Computed values

1. Br1 Cl1 H4 Hg2 N2 in Pmm2, No. 25: r²SCAN+D3(BJ) a-axis length 4.440 angstrom, cell length b 6.804 angstrom, lattice parameter c 5.220 angstrom, D_calc 5.777 g/cc, average nearest-neighbor distance ⟨d_NN⟩ 1.509 angstrom
2. La3CuSnSe7 in P63: r²SCAN a-axis length 10.77 angstrom, lattice parameter c 6.363 angstrom, D_calc 5.982 g/cc, average nearest-neighbor distance ⟨d_NN⟩ 2.585 angstrom, d_min(Cu–first shell) 2.374 angstrom, maximum distance from Cu to its first-shell neighbors 2.374 angstrom; vs measured: a = 10.721, c = 6.277 Å (hexagonal), density 6.1208 g/cm³ (hexagonal, calculated from X-ray cell)
3. C1 Si5 in P2/m, No. 10, biaxial ε_∥ = -1.5%, (001) plane: r²SCAN a-axis length 6.176 angstrom, cell length b 3.518 angstrom, lattice parameter c 8.888 angstrom, D_calc 2.622 g/cc, average nearest-neighbor distance ⟨d_NN⟩ 2.074 angstrom, d_min(C–first shell) 1.631 angstrom
4. Ni7 Rh3 in C2/m, No. 12, biaxial ε_∥ = +1%, (100) plane: PBEsol a-axis length 12.83 angstrom, cell length b 3.614 angstrom, lattice parameter c 5.110 angstrom, D_calc 10.30 g/cc, average nearest-neighbor distance ⟨d_NN⟩ 2.495 angstrom, d_min(Rh–first shell) 2.497 angstrom
5. Hf1 S2 Se2 Sn1 in Cm, No. 8: rVV10 a-axis length 13.75 angstrom, cell length b 3.741 angstrom, lattice parameter c 6.699 angstrom, D_calc 5.677 g/cc, average nearest-neighbor distance ⟨d_NN⟩ 2.603 angstrom, cell angle beta (conventional cell) 118.2 degrees
6. MoPt3Ni in C2/c: r²SCAN a-axis length 4.717 angstrom, cell length b 13.76 angstrom, lattice parameter c 4.701 angstrom, D_calc 17.09 g/cc, average nearest-neighbor distance ⟨d_NN⟩ 2.692 angstrom, cell angle beta (conventional cell) 109.6 degrees
7. C4H8N2O4 in C2/m, at 8 GPa: HSE06+D3 a-axis length 8.162 angstrom, cell length b 10.22 angstrom, lattice parameter c 3.406 angstrom, D_calc 1.833 g/cc, average nearest-neighbor distance ⟨d_NN⟩ 1.118 angstrom, d_min(N–first shell) 1.023 angstrom; vs measured: C4H8N2O4 (C2/m): a = 8.205, b = 10.506, c = 4.146 Å (X-ray diffraction, on the paper's own axes)
8. rhombohedral Lu6MoO12 in R-3, -2% uniaxial strain along [0001]: r²SCAN a-axis length 9.666 angstrom, lattice parameter c 8.954 angstrom, D_calc 9.199 g/cc, average nearest-neighbor distance ⟨d_NN⟩ 2.068 angstrom, d_min(Mo–first shell) 1.931 angstrom, maximum distance from Mo to its first-shell neighbors 1.931 angstrom; vs measured: unstrained Lu6MoO12 (R-3): a = 9.594, c = 9.127 Å (powder X-ray diffraction)
9. Ba2 Cs1 K1 Sb2 in P-6m2, No. 187: r²SCAN a-axis length 6.121 angstrom, lattice parameter c 15.11 angstrom, D_calc 4.674 g/cc, average nearest-neighbor distance ⟨d_NN⟩ 3.599 angstrom
10. C3 Hf2 O1 Zr2 in R-3m, No. 166, at 15 GPa: r²SCAN a-axis length 3.233 angstrom, lattice parameter c 31.49 angstrom, D_calc 10.34 g/cc, average nearest-neighbor distance ⟨d_NN⟩ 2.249 angstrom
11. Al4 As3 Ga4 Sb5 in P3m1, No. 156, biaxial ε_∥ = -0.75%, (11-20) plane: r²SCAN a-axis length 4.196 angstrom, lattice parameter c 27.59 angstrom, D_calc 4.788 g/cc, average nearest-neighbor distance ⟨d_NN⟩ 2.549 angstrom, d_min(As–first shell) 2.458 angstrom, maximum distance from As to its first-shell neighbors 2.546 angstrom
12. C2 Nb3 P2 Sc1 in P3m1, No. 156, uniaxial [1-100] strain of +1%: r²SCAN a-axis length 3.327 angstrom, lattice parameter c 11.80 angstrom, D_calc 6.052 g/cc, average nearest-neighbor distance ⟨d_NN⟩ 2.326 angstrom, d_min(Nb–first shell) 2.231 angstrom, maximum distance from Nb to its first-shell neighbors 2.268 angstrom